{"formula": "ordered Sc0.75Al0.25N", "sg": "Pm-3m", "case": "-0.75% uniaxial strain along [001]", "xc": "B3LYP", "computed energy band gap [eV]": 1.87}
{"formula": "Co2TaB4", "sg": "Immm", "xc": "HSE06", "computed energy band gap [eV]": 0.00}
{"formula": "ZnAu2Sb", "sg": "R3m", "xc": "HISS+SOC", "computed energy band gap [eV]": 0.00}
{"formula": "Li6KPO6", "sg": "R-3m", "xc": "LDA", "computed energy band gap [eV]": 3.97}
{"formula": "ordered AlAs0.5Sb0.5", "sg": "R3m", "case": "-0.5% uniaxial strain along [11-20]", "xc": "PBEsol", "computed energy band gap [eV]": 0.39}
{"formula": "Ta3S2", "sg": "I4/mmm", "xc": "r²SCAN+D3(BJ)", "computed energy band gap [eV]": 0.00}
{"formula": "Al2Ti6N", "sg": "P-3m1", "xc": "PBEsol", "computed energy band gap [eV]": 0.00}
{"formula": "calcium titanate-type Al2MgO4", "case": "+2.25% uniaxial strain along [100]", "xc": "OFR2", "computed energy band gap [eV]": 5.20}
{"formula": "ordered In0.5Ga0.5N", "sg": "P3m1", "case": "at 6 GPa", "xc": "B1WC", "computed energy band gap [eV]": 1.60, "observed": "In0.5Ga0.5N (alloy, wurtzite, P63mc): band gap 1.75 eV (film, 295 K, optical absorption)"}
{"formula": "TiAgAl3", "sg": "P3m1", "case": "on the lattice of TiCuAl3", "xc": "optB86b-vdW", "computed energy band gap [eV]": 0.00}
{"formula": "AlKS2", "sg": "P-4m2", "xc": "GAM", "computed energy band gap [eV]": 1.98}
{"formula": "PbHgCu2Te4", "sg": "I-42m", "xc": "mTASK", "computed energy band gap [eV]": 0.00}
{"formula": "MgTe", "sg": "R-3m", "case": "-1% uniaxial strain along [11-20]", "xc": "HSE06+D3", "computed energy band gap [eV]": 2.84, "observed": "unstrained MgTe (phase not stated): band gap 3.49 eV"}
{"formula": "ordered In0.5Al0.5N", "sg": "Pmn21", "xc": "PBEsol", "computed energy band gap [eV]": 1.04, "observed": "In0.5Al0.5N (alloy, wurtzite, P63mc): optical gap 2.56 eV (film, sputtered on sapphire, degenerate n-type 10^20-10^21 cm-3, Burstein-Moss shifted)"}
{"formula": "AlScMgO4", "sg": "R3m", "xc": "r2SCAN", "computed energy band gap [eV]": 5.05}
{"formula": "In2ZnAl3", "sg": "P4/mmm", "xc": "HSE06", "computed energy band gap [eV]": 0.00}